Calculated properties

r²SCAN gives the (11-2) face of monoclinic MgNiSi$_2$ (P2$_1$/m) (non-spin-polarized) a work function of 4.3 eV.
r2SCAN+rVV10 gives monoclinic Hg$_2$Se$_3$Zn (Cc) a crystal elongation from the Wulff construction of 1.01, a flatness of the equilibrium crystal shape of 1.012, a percentage area of the main crystallographic form in the equilibrium habit of 33 %, a weighted surface energy of the Wulff shape of 0.38 J m⁻², a formation energy E$_f$ of 5 nm NPs of -0.340 eV per atom and a sphericity of the equilibrium crystal shape of 0.90.
r²SCAN gives BiScO3 (R3c) a crystallographic density D$_x$ of 7.27 g/cm3, a decomposition energy ΔE$_d$ (compound minus competing phases) of 27 meV/atom and an atomisation energy per atom of 5.51 eV per atom.
r²SCAN predicts that orthorhombic Hf$_2$Ni$_3$Rh$_3$ (Pmmm) has a volume of 14 Å³/atom.
HSE06 predicts that monoclinic CoP$_3$Si$_3$ (P2$_1$) has a computed band gap of 1.9 eV. As measured, CoP3Si3 (P21) has a band gap of 1.46 eV (powder, diffuse reflectance).
r²SCAN gives tetragonal CoFe$_6$Si (P4/mmm) a K$_0$ of 182 GPa.
r²SCAN gives hexagonal Mn$_{10}$Sb$_3$Si$_3$ (P-62m) a G-modulus of 34 GPa and a modulus of elasticity of 92 GPa.
r²SCAN predicts that B-type Sc2O3 (C2/m) has a volume of 11 Å³/atom. Experimentally, Sc2O3 (Ia-3) has a volume of 11.92 Å³/atom (diffraction).
HSE06 predicts that YAlN2 (Pmc21) has a minimum direct CB1–CB2 splitting near the CBM (HSE06, up to 5 eV) of 1.31 eV.
r2SCAN+rVV10 gives orthorhombic GaLa$_2$Te (Cmcm) a crystallographic density D$_x$ of 6.35 g/cm3, a decomposition energy ΔE$_d$ (compound minus competing phases) of 36 meV/atom, an atomisation energy per atom of 4.75 eV per atom and a density of states at the Fermi level of 0.34 per eV per atom.
r²SCAN predicts that orthorhombic Ag$_3$AsSe$_4$ (Pmn2$_1$) has a crystallographic density D$_x$ of 5.86 g/cm3, a decomposition energy ΔE$_d$ (compound minus competing phases) of 24 meV/atom and an atomisation energy per atom of 2.81 eV per atom.
r²SCAN gives the (10-11) face of hexagonal B$_2$Hf (remark: on (10−11), next to B and Hf) a r²SCAN barrier height E$_b$ for dissociative chemisorption of gaseous N$_2$ of 0.23 eV and a r2SCAN dissociative adsorption energy of N$_2$ (adjacent fragments) of -3.44 eV.
r2SCAN+rVV10 predicts that orthorhombic CdO$_3$Zn$_2$ (Cmc2$_1$) has an enthalpy of formation of -1.5 eV per atom.
HSE06, as a correction to r2SCAN+rVV10 predicts that the (100) surface of Ga4SnSb2Te (I-42m) has a HSE06 depth of the valence band maximum below the vacuum level of 4.29 eV and a depth of the HSE06 conduction band minimum below the vacuum level of 3.29 eV.
r²SCAN gives orthorhombic C$_2$Cr$_3$ (Cmcm) a maximum local moment m$_{max}$ of 1.16 Bohr magnetons, a saturation magnetization of 0.00 T, a magnitude of the spin polarization at the Fermi level of 0.00 % and an energetic preference for ferromagnetism over the lowest-lying alternative ordering of -62 meV per magnetic atom.
r²SCAN gives Li2BeSiO4 (I-4) a hole polaron level depth (ε$_{pol}$ − E$_{VBM}$) of 2.54 eV and a hole self-trapping energy of 1.00 eV.
the study of doping limits (r2SCAN, against HSE06's band edges) gives orthorhombic Ag$_2$GeSeTe$_2$ (Cmc2$_1$) a p-type doping limit above the VBM of -0.03 eV.
r2SCAN, against HSE06's band edges predicts that a Nd$_\text{i}$ center in orthorhombic LuNdO$_3$ (Pnma) (remark: 4f levels left out) has a donor transition level below the conduction band minimum of 1.73 eV, an acceptor ionisation energy (E$_A$ − E$_V$) of 4.51 eV and a trap depth of the deepest defect level, relative to the nearest band edge of 2.42 eV.
r2SCAN+rVV10 predicts that rhombohedral Br$_2$Ho$_2$N (R-3m) has a K$_0$ of 47 GPa.
the study of adsorption in HSE06+D4 (starting from r2SCAN's structures) gives the (102) face of orthorhombic AlCdSSb (I2$_1$2$_1$2$_1$) (slab: large) a hydrogen adsorption energy E$_{ads}$ at the HSE06-D4 level of 0.19 eV.
r²SCAN gives the (10-11) surface of Ir3Si2 (P-3m1) a surface energy γ of 2.3 J m⁻².
LDA gives rhombohedral Na$_6$PdSn$_2$ (R-3m) a total magnetic moment per atom of 0.0 μ_B/atom.
r²SCAN gives monoclinic ordered AgGa$_{0.5}$Al$_{0.5}$O$_2$ (P2/c) a K$_0$ of 167 GPa.
r²SCAN gives tetragonal ordered ZnSe$_{0.75}$S$_{0.25}$ (I-42m) a crystallographic density D$_x$ of 5.03 g/cm3 and a decomposition energy ΔE$_d$ (compound minus competing phases) of 5 meV/atom.